compound & symmetry & functional & cell volume per atom [A^3/atom] & experiment \\
\hline
Na$_{2}$TiO$_{3}$ & Cmc2$_{1}$, #36 & r²SCAN & 14 & - \\
BaOs$_{4}$Al$_{4}$ & P4/nmm, #129 & r²SCAN & 17 & - \\
lithium ditellurite & Pbcn, #60 & r²SCAN & 14 & Li2Te2O5 (P21/c): volume 13.79 Å³/atom (diffraction) \\
gamma2-AuZn$_{3}$ & - & r²SCAN & 15 & volume 15.43 Å³/atom (diffraction) \\